Computed values

Task: estimate the GGA-PBE result for ordered Hf0.5Zr0.5NbO4 [P422] (at the lattice parameters of HfZrTi2O8).
Answer: mean distance to the nearest neighbour 1.994 Å and mean distance from the Nb site to its 4 nearest neighbours 1.957 Å

Task: estimate the SevenNet-l3i5 (machine-learned potential) result for ordered GaP0.2As0.6Sb0.2 [R3m].
Answer: lowest optical phonon at the zone centre (negative if imaginary) 38.36 cm⁻¹

Q: What does PET-OMat-S (machine-learned potential) give for In2GaP3 [P3m1]?
A: The shear modulus (Hill average) is 34.40 GPa, the Young's modulus (Hill average) is 87.16 GPa, the elastic constant C11 is 111.5 GPa, the elastic constant C12 is 39.28 GPa, the elastic constant C13 is 32.63 GPa and the elastic constant C33 is 129.0 GPa.

Task: estimate the GGA-PBE result for LaGaO3 [Imma].
Answer: calculated smallest direct gap 3.706 eV
Experimentally, LaGaO3 (Pnma) has a band gap of 4.4 eV.

Q: What does WC give for Sc2O2Se [I4/mmm] (at 3 GPa)?
A: The calculated smallest direct gap is 2.049 eV.

Q: What does GGA-PBE give for LiMgPdHg [F-43m]?
A: The lattice constant a is 6.525 Å, the density is 8.087 g/cm³ and the mean distance to the nearest neighbour is 2.825 Å.

Q: What does MACE-MPA-0 (machine-learned potential) give for ErNbC2 [R-3m]?
A: The shear modulus (Hill average) is 135.6 GPa, the Young's modulus (Hill average) is 339.5 GPa, the elastic constant C11 is 409.6 GPa, the elastic constant C12 is 124.4 GPa, the elastic constant C13 is 149.2 GPa and the elastic constant C33 is 385.7 GPa.

Q: What does DFT-LDA give for GeSb [F-43m]?
A: The formation energy is 0.35 eV per atom.

Q: What does PBEsol0 give for B2NP [P3m1]?
A: The calculated smallest direct gap is 2.619 eV.

Task: estimate the GGA-PBE result for RuH3 [R-3c] (at 8 GPa).
Answer: lattice constant a 4.379 Å, lattice constant c 8.578 Å, density 7.282 g/cm³, mean distance to the nearest neighbour 1.746 Å, shortest distance from Ru to its first shell of neighbours 1.746 Å and longest distance from Ru to its first shell of neighbours 1.746 Å

Task: estimate the DFT-LDA result for TaNS [P21/c].
Answer: volume 13.1 Å³ per atom

Q: What does GGA-PBEsol give for a two-dimensional (2D) nanosheet of GeBiSbTe4 (-0.5% in-plane biaxial strain) (remark: doubtful)?
A: The ionization potential is 5.09 eV.

Task: estimate the r2SCAN meta-GGA result for Sc5GaN6 [P-6m2].
Answer: bulk modulus 173 GPa

Q: What does GGA-PBEsol give for InGaAlP3 [P3m1] (+2% equibiaxial strain in (0001), other strain components zero) (remark: without LO-TO splitting)?
A: The highest zone-center phonon frequency is 421 cm⁻¹.

Q: What does GGA-PBEsol give for MoFeNi2P2 [Amm2] (-2% equibiaxial strain in (001))?
A: The net magnetic moment is 0.27 μB per atom.

Task: estimate the PBE+D3(BJ) result for 3R-GaSe (-3% equibiaxial strain in (0001)).
Answer: volume 23.4 Å³ per atom
In the lab, unstrained GaSe (P63/mmc) shows a volume of 24.24 Å³/atom (diffraction).